First-principles data

orthorhombic EuIrZn$_{2}$ in No. 63 was studied in DFT-r2SCAN, where its atomic volume equals 19.5 Å3/atom.
Within r2SCAN+U, tavorite iron(III) sulfate fluoride in No. 15 is found to have an atomic volume of 11.9 Å3/atom.
orthorhombic Tl$_{2}$PdSe$_{2}$ in No. 55 was studied in r2SCAN+rVV10, where its atomic volume equals 25.4 Å3/atom.
delafossite copper(I) gallium oxide was studied in r2SCANh, where its atomic volume equals 10.8 Å3/atom. Measurements on it find a volume of 11.32 Å³/atom (diffraction).
Within DFT-r2SCAN, trigonal Ti$_{8}$Tl$_{4}$CN$_{3}$ in No. 164 is found to have an atomic volume of 14.8 Å3/atom.
Within DFT-r2SCAN, TcNi6Ga in P4/mmm is found to have an atomic volume of 11.2 Å3/atom.
Within r2SCAN+U+rVV10, MnFe2Cl8 in C2/m is found to have an atomic volume of 23.0 Å3/atom.
Ca4SmO(BO3)3 in Cm was studied in DFT-r2SCAN, where its atomic volume equals 12.6 Å3/atom. When Ca4SmO(BO3)3 (Cm) is measured, the volume is 12.76 Å³/atom (diffraction).
Within DFT-HSE06, Sr3Al2O6 in P1 is found to have an atomic volume of 17.2 Å3/atom.
Within r2SCAN+rVV10, triclinic RbSnTe$_{3}$ in No. 2 is found to have an atomic volume of 40.0 Å3/atom.
Within r2SCAN+rVV10, YBiSe3 in R3m is found to have an atomic volume of 28.6 Å3/atom.
tetragonal YZr$_{2}$N$_{3}$ in No. 139 was studied in DFT-r2SCAN, where its atomic volume equals 12.8 Å3/atom.
ZnTe (zinc telluride) was studied in r2SCANh, where its atomic volume equals 28.6 Å3/atom. In the lab, ZnTe (F-43m) shows a volume of 28.22 Å³/atom (diffraction).
Within DFT-HSE06, monoclinic Zn$_{3}$TeS$_{2}$ in No. 9 is found to have an atomic volume of 22.7 Å3/atom.
Within DFT-r2SCAN, cubic LaPd$_{4}$Sn$_{12}$ in No. 204 is found to have an atomic volume of 24.8 Å3/atom.
Within r2SCAN+rVV10, rock-salt NaBr in Fm-3m is found to have an atomic volume of 25.6 Å3/atom. Measurements on it find a volume of 26.64 Å³/atom (diffraction).
Within r2SCAN+rVV10, trigonal NdPdBr in No. 164 is found to have an atomic volume of 28.1 Å3/atom.
tetragonal TaNbN in No. 129 was studied in DFT-r2SCAN, where its atomic volume equals 13.1 Å3/atom.
Within DFT-r2SCAN, rhombohedral Ba$_{3}$Pt$_{2}$ in No. 148 is found to have an atomic volume of 33.9 Å3/atom.
Y4Te3Se2S2 in C2/m was studied in r2SCAN+rVV10, where its atomic volume equals 28.6 Å3/atom.
disodium sulfate-V was studied in DFT-r2SCAN, where its atomic volume equals 12.4 Å3/atom. In the lab, it shows a volume of 12.67 Å³/atom (diffraction).
monoclinic Cu$_{2}$(PO$_{4}$)F in No. 15 was studied in r2SCAN+U, where its atomic volume equals 10.8 Å3/atom. In experiments on it, the volume is 10.70 Å³/atom (diffraction).
tetragonal CuAl$_{2}$AsSe$_{2}$ in No. 119 was studied in r2SCAN+rVV10, where its atomic volume equals 21.8 Å3/atom.
orthorhombic NbWMo in No. 42 was studied in DFT-r2SCAN, where its atomic volume equals 16.4 Å3/atom.
Within DFT-r2SCAN, tetragonal Sc$_{2}$VRh$_{5}$B$_{2}$ in No. 127 is found to have an atomic volume of 13.2 Å3/atom.
Within HSEsol, orthorhombic RbKSbF$_{5}$ in No. 63 is found to have an atomic volume of 18.0 Å3/atom.
Within DFT-r2SCAN, orthorhombic La$_{3}$Ge$_{7}$ in No. 65 is found to have an atomic volume of 23.6 Å3/atom.
orthorhombic CuMg$_{2}$InS$_{4}$ in No. 31 was studied in DFT-r2SCAN, where its atomic volume equals 22.0 Å3/atom.
O'3-sodium nickel dioxide in No. 12 was studied in r2SCAN+U, where its atomic volume equals 9.8 Å3/atom. As measured, NaNiO2 (C2/m) has a volume of 9.98 Å³/atom (diffraction).
Within DFT-r2SCAN, hexagonal MgRhP in No. 189 is found to have an atomic volume of 14.5 Å3/atom.
Within r2SCAN+D4, NbSe5 in Cmcm is found to have an atomic volume of 25.2 Å3/atom.
Within r2SCANh, monoclinic WMo$_{2}$O$_{6}$ in No. 14 is found to have an atomic volume of 10.9 Å3/atom.